Simulation summary

| compound | space group | system | theory | formation enthalpy [eV atom⁻¹] | measured |
|---|---|---|---|---|---|
| Mn0.5Sc0.5S | No. 225 | random-alloy phase | DFT (r2SCAN) | -1.57 | - |
| orthorhombic digold trioxide | No. 43 | - | DFT (r2SCAN) | -0.14 | formation enthalpy = -13 kJ/mol (by differential scanning calorimetry) |
| Rh0.746Ag0.254 | No. 225 | random-alloy phase | DFT (r2SCAN) | 0.19 | - |
| ternary skutterudite Ge3Ir2S3 | - | - | DFT (r2SCAN) | -0.59 | - |
| Ga0.378In0.622As | No. 216 | random-alloy phase | r²SCAN+rVV10 | -0.37 | - |
| tetragonal MgAg2GeTe4 | No. 121 | - | r²SCAN+rVV10 | -0.28 | - |
| rhombohedral AlGaO3 | No. 155 | - | DFT (r2SCAN) | -2.68 | - |
| Hf2Ge0.75Ni0.25 | I4/mcm | random alloy | DFT (r2SCAN) | -0.59 | - |
| rhombohedral GaMn | No. 166 | - | DFT (r2SCAN) | -0.17 | - |
| chalcopyrite ZnSiP2 | I-42d | - | DFT (r2SCAN) | -0.40 | formation enthalpy = -123.9 kJ/mol, or -0.321 eV/atom |
| orthorhombic Hf4C3O | No. 65 | - | DFT (r2SCAN) | -1.54 | - |
| Sc0.25Gd1.75O3 | Ia-3 | random alloy | DFT (r2SCAN) | -3.72 | - |
| Sr6NiRh | C2/m | - | r²SCAN+rVV10 | -0.04 | - |
| Ti0.259Hf0.741Se2 | No. 164 | random-alloy phase | r²SCAN+rVV10 | -1.47 | - |
| tetragonal BaGe2As2 | No. 105 | - | r²SCAN+rVV10 | -0.63 | - |
| MgCd3Te4 | P-43m | - | r²SCAN+rVV10 | -0.64 | - |
| tetragonal BeFe2Si | No. 139 | - | DFT (r2SCAN) | -0.17 | - |
| Bi0.875Lu0.125VO4 | No. 141 | random-alloy phase | DFT (r2SCAN) | -2.25 | - |
| K4Ni3O6 | P1 | - | r²SCAN+U | -1.31 | - |
| GdTa0.25Nb0.75O4 | C2/c | random alloy | DFT (r2SCAN) | -3.44 | - |
| orthorhombic NbLa3O7 | No. 62 | - | DFT (r2SCAN) | -3.58 | - |
| monoclinic Zn4Cu2Sr9O14 | No. 12 | - | DFT (r2SCAN) | -2.38 | - |
| Ca0.5Ni0.5Nb2O6 | No. 60 | random-alloy phase | r²SCAN+U | -2.92 | - |
| Ni0.125Zn0.875WO4 | P2/c | random alloy | r²SCAN+U | -2.07 | - |
| orthorhombic Au2SiS3 | No. 36 | - | r²SCAN+rVV10 | -0.34 | - |
| Ti0.25Al0.75N | No. 186 | random-alloy phase | DFT (r2SCAN) | -1.50 | - |
| hexagonal boron nitride | No. 194 | - | r²SCAN+rVV10 | -1.40 | formation enthalpy = -254.4 kJ/mol (hexagonal, 298 K) |
| LaCuZr2N4 | Cmcm | - | DFT (r2SCAN) | -1.49 | - |
| V0.75Sc0.25N | No. 225 | random-alloy phase | DFT (r2SCAN) | -1.44 | - |
| Pt0.254Ir0.746 | No. 225 | random-alloy phase | DFT (r2SCAN) | 0.05 | - |
| Sb1.25Y0.75S3 | Pnma | random alloy | r²SCAN+rVV10 | -1.08 | - |
| monoclinic ThS2Br2 | No. 12 | - | r²SCAN+rVV10 | -1.66 | - |